First-principles data

δ-MoN (P63mc) / r²SCAN / shear modulus of a randomly oriented polycrystal 202 GPa / Young's modulus (isotropic average) 510 GPa / polycrystalline Poisson's ratio ν 0.263 / stiffness matrix element C11 550 GPa / stiffness matrix element C12 250 GPa / stiffness matrix element C13 224 GPa; vs experiment: shear modulus = 190 GPa (ultrasonic sound velocities)
eta-Ni$_3$Ti (No. 194) / rVV10 / shear modulus of a randomly oriented polycrystal 97.4 GPa / Young's modulus (isotropic average) 250 GPa / polycrystalline Poisson's ratio ν 0.284 / stiffness matrix element C11 336 GPa / stiffness matrix element C12 134 GPa / stiffness matrix element C13 110 GPa
orthorhombic OsB2 (Pmmn) / r2SCAN+D4 / shear modulus of a randomly oriented polycrystal 184 GPa / Young's modulus (isotropic average) 466 GPa / polycrystalline Poisson's ratio ν 0.265 / stiffness matrix element C11 579 GPa / stiffness matrix element C12 183 GPa / stiffness matrix element C13 130 GPa; vs experiment: Young's modulus = 410 GPa
zinc blende cadmium(II) telluride (No. 216) / vdW-DF3-opt2 / shear modulus of a randomly oriented polycrystal 12.9 GPa / Young's modulus (isotropic average) 34.9 GPa / polycrystalline Poisson's ratio ν 0.351 / stiffness matrix element C11 49.2 GPa / stiffness matrix element C12 34.0 GPa / stiffness matrix element C13 34.0 GPa; vs experiment: shear modulus = 14 GPa (polycrystal, 298 K), Young's modulus = 35.9 GPa (ceramic, 298 K, hot pressed), Poisson's ratio = 0.4, C11 = 53.6 GPa (300 K), C12 = 36.5 GPa (cubic, single crystal, 300 K, ultrasonic or resonance frequency)
Ca4Al6WO16 (I-43m) / GGA-PBEsol / shear modulus of a randomly oriented polycrystal 33.4 GPa / Young's modulus (isotropic average) 88.7 GPa / polycrystalline Poisson's ratio ν 0.327 / stiffness matrix element C11 108 GPa / stiffness matrix element C12 73.9 GPa / stiffness matrix element C13 73.9 GPa
BaMgF4 (Cmc21) / BEEF-vdW / shear modulus of a randomly oriented polycrystal 27.6 GPa / Young's modulus (isotropic average) 70.9 GPa / polycrystalline Poisson's ratio ν 0.286 / stiffness matrix element C11 116 GPa / stiffness matrix element C12 29.9 GPa / stiffness matrix element C13 57.4 GPa; vs experiment: shear modulus = 33.18 GPa (orthorhombic, 293 K, Hill average of single-crystal constants, ultrasonic pulse), Poisson's ratio = 0.269 (orthorhombic, 293 K, Hill average of single-crystal constants, ultrasonic pulse)
gamma-TiAl (P4/mmm) / r2SCAN+rVV10 / shear modulus of a randomly oriented polycrystal 77.5 GPa / Young's modulus (isotropic average) 191 GPa / polycrystalline Poisson's ratio ν 0.229 / stiffness matrix element C11 211 GPa / stiffness matrix element C12 63.4 GPa / stiffness matrix element C13 83.7 GPa; vs experiment: TiAl (γ, P4/mmm): shear modulus = 75.7 GPa (298 K), Young's modulus = 170 GPa (298 K, approximate), Poisson's ratio = 0.238
tiemannite (mercury(II) selenide) / r2SCANh / shear modulus of a randomly oriented polycrystal 14.6 GPa / Young's modulus (isotropic average) 40.0 GPa / polycrystalline Poisson's ratio ν 0.373 / stiffness matrix element C11 62.5 GPa / stiffness matrix element C12 47.1 GPa / stiffness matrix element C13 47.1 GPa; vs experiment: shear modulus = 14.8 GPa (isotropic average of measured elastic constants), Poisson's ratio = 0.361 (isotropic average of measured elastic constants), C11 = 62.2 GPa (zinc blende, 292 K, ultrasound), C12 = 51 GPa (single crystal)
platinum diarsenide (No. 205) / SCAN / shear modulus of a randomly oriented polycrystal 104 GPa / Young's modulus (isotropic average) 257 GPa / polycrystalline Poisson's ratio ν 0.235 / stiffness matrix element C11 350 GPa / stiffness matrix element C12 68.1 GPa / stiffness matrix element C13 68.1 GPa
antifluorite dimagnesium stannide / BLYP / shear modulus of a randomly oriented polycrystal 26.9 GPa / Young's modulus (isotropic average) 64.8 GPa / polycrystalline Poisson's ratio ν 0.202 / stiffness matrix element C11 66.7 GPa / stiffness matrix element C12 21.0 GPa / stiffness matrix element C13 21.0 GPa; vs experiment: shear modulus = 34.2 GPa (single crystal, isotropic average of measured single-crystal elastic constants), C11 = 82.4 GPa (300 K), C12 = 20.8 GPa
C14 Laves phase Cr$_2$Ti / vdW-DF-cx / shear modulus of a randomly oriented polycrystal 73.4 GPa / Young's modulus (isotropic average) 197 GPa / polycrystalline Poisson's ratio ν 0.345 / stiffness matrix element C11 333 GPa / stiffness matrix element C12 152 GPa / stiffness matrix element C13 158 GPa
PbCrO4 (P21/c) / vdW-DF3-opt2 / shear modulus of a randomly oriented polycrystal 21.8 GPa / Young's modulus (isotropic average) 57.3 GPa / polycrystalline Poisson's ratio ν 0.313 / stiffness matrix element C11 111 GPa / stiffness matrix element C12 23.2 GPa / stiffness matrix element C13 31.9 GPa